As measured, Te (P3121) at ambient pressure has a volume of 34.00 Å³/atom (diffraction). Within DFT (LDA), Te (#148) (P = 1 GPa) is found to have an average volume per atom of 31.1 Å³ per atom. CdTlAsSe (#160) was studied in PET-OMat-S+D3(BJ) (machine-learned potential), where its average volume per atom equals 29.9 Å³ per atom.